compound, symmetry, system, method, remark, result, expt.
La3YAl8, "P-4m2, #115", -, PET-OMAD-S (machine-learned potential), -, shear sound speed (polycrystalline) 2.803 km/s; Debye temperature (elastic) 335.8 K, -
ScAl3C3, "P63/mmc, #194", "neutral point defect V_C (3-fold site), 56-atom cell", LDA, -, computed largest spacing between adjacent energy levels near the Fermi level 0.369 eV; computed energy gap between occupied and unoccupied states 0.000 eV, -
(010) VMoH surface, "Cm, #8", 6.3 Å film, PBEsol, doubtful: it includes the strain energy of another functional's geometry, surface energy γ 2.91 J/m2, -
LaSc2RuO6, "R3, #146", "point defect Al_Ru, 1 in 4", PBEsol, -, computed largest spacing between adjacent energy levels near the Fermi level 1.421 eV; computed energy gap between occupied and unoccupied states 0.045 eV, -
InGaAlP3, "Imm2, #44", -, r²SCAN, -, electron band mass 0.17 mₑ, -
(001) molybdenum digermanide surface, "Pnma, #62", 17.1 Å film, PBEsol, -, surface energy γ 2.44 J/m2, -
AgAu, "P63/mmc, #194", -, r²SCAN, -, formation energy from the elements -0.05 eV/atom, "Ag0.5Au0.5 (alloy, Fm-3m): formation enthalpy -0.95 kcal/mol, or -0.0412 eV/atom (solid solution)"
NbWS2Te2, "Cm, #8", -, rev-vdW-DF2, -, density of electronic states g(E) within roughly 0.2 eV on either side of the Fermi level 0.729 states/eV per atom, -
TiMo3S4Te4, "P3m1, #156", "neutral point defect Te_S (site 1 of 4), 36-atom cell", PBE, -, density of electronic states g(E) within roughly 0.4 eV on either side of the Fermi level 0.367 states/eV per atom, -
niobium subcarbide, -, "(10-10)-cut slab, about 11 Å thick, with Ti for the outermost Nb", PBE, -, average nearest-neighbor distance ⟨dNN⟩ 2.151 Å; vertical distance between the top and bottom atoms 9.369 Å; nearest-neighbour distance from a substitution site to the rest of the slab 2.069 Å, -
hcp Cd, P63/mmc, "(0001) surface, 10.6 Å film", PBEsol, -, electron work function 3.99 eV, Cd (P63/mmc): work function 4.1 eV (average value)
vacancy-ordered double perovskite Cs2SnCl6, Fm-3m, "(111) surface, 6.0 Å film", HSE06@PBE, -, computed band-gap energy 4.36 eV, "bulk Cs2SnCl6 (Fm-3m): optical gap 4.39 eV (powder, UV-vis absorption edge)"
Ir2PdNiSiGe3, Pm, -, MACE-MPA-0 (machine-learned potential), -, shear sound speed (polycrystalline) 2.375 km/s; Debye temperature (elastic) 320.3 K, -
Hf2Zr4C3N3, C2/m, "(100) surface, 14.7 Å film", PBE, -, surface energy γ 3.05 J/m2, -
InGa3Al2As5N, "Cm, #8", -, SevenNet-0 (machine-learned potential), -, highest Γ-point phonon frequency of the simulation cell 413.4 cm⁻¹; mixing energy relative to InGa3Al2N6 and InGa3Al2As6 in the Cm structure 172.3 meV per atom, -
elemental iron, -, "(001)-cut slab, about 10 Å thick, with Mn for the outermost Fe", PBEsol, -, net magnetization 2.50 μB per atom, -
ZrCuSi2, "P4/nmm, #129", "point defect Ga_Si (8-fold site), 1 in 16", PBEsol, -, density of electronic states g(E) within roughly 0.4 eV on either side of the Fermi level 0.413 states/eV per atom, -
GaSbTe3, "R3m, #160", "atomically thin sheet, 1 layer", PET-OMat-S (machine-learned potential), doubtful: it includes the strain energy of another functional's geometry, formation energy from the elements -0.13 eV/atom, -
Sn4Si3GeO16, Imm2, "neutral O vacancy (site 5 of 8), 24-atom cell, from the pure elements", LDA, doubtful: it includes the strain energy of another functional's geometry, defect formation enthalpy ΔHf 4.47 eV, -
BiSbNi2, P-6m2, -, PBE, -, computed band-gap energy 0.00 eV, -
(110) BeCo surface, "Pm-3m, #221", 7.3 Å film, rSCAN, -, net magnetization 0.46 μB per atom, -
HfVO4, Pmn21, -, r²SCAN, -, largest atomic spin magnetic moment 1.053 μ_B, -
In2ScGaO6, "R3, #146", -, MACE-MPA-0 (machine-learned potential), -, cell volume per atom 12.0 Å³ per atom, -
Al4Te2SeS, "P3m1, #156", "neutral point defect V_Al (site 1 of 4), 32-atom cell", r2SCAN+D3(BJ), "doubtful: the moment doesn't fit the electron count, so bands are partly filled on this k-mesh", net magnetic moment of the simulation cell (spin only) 0.589 μ_B; largest atomic spin magnetic moment 0.109 μ_B, -
(001) barium carbonate surface, "Pnma, #62", 13.3 Å film, LDA, -, E_vac − E_CBM 0.74 eV, -
GaInN2, "R-3m, #166", -, PET-OMAD-S+D3(BJ) (machine-learned potential), -, cell volume per atom 10.8 Å³ per atom, -
(11-20) alpha-calcium digermanide surface, -, 4.0 Å film, PBEsol, -, surface energy γ 0.82 J/m2, -
Li2NiIn, "F-43m, #216", "neutral point defect V_Ni, 32-atom cell, from the pure elements", MACE-MPA-0 (machine-learned potential), -, defect formation enthalpy ΔHf 0.61 eV, -
MgZnW2O8, "P2, #3", "point defect Ta_W (site 2 of 2), 1 in 4", LAK, -, net magnetic moment of the simulation cell (spin only) 1 μ_B; largest atomic spin magnetic moment 0.126 μ_B, -
CdZnC4N4S4, "I-4, #82", "neutral point defect N_S, 28-atom cell", WC, -, net magnetic moment of the simulation cell (spin only) 1 μ_B; largest atomic spin magnetic moment 0.193 μ_B, -
YScAlN3, "P1, #1", "neutral point defect V_N (next to 3 Al, 2 Sc and 1 Y), 24-atom cell, from the pure elements", revTPSS, doubtful: it includes the strain energy of another functional's geometry, defect formation enthalpy ΔHf 3.16 eV, -
HfZrCu, I4mm, -, PET-MAD-S 1.6 (machine-learned potential), -, arithmetic mean of the Voigt and Reuss shear moduli 46.30 GPa; VRH-averaged elastic modulus E 120.8 GPa; C11 146.3 GPa; C12 62.30 GPa; C13 90.14 GPa; C33 160.0 GPa, -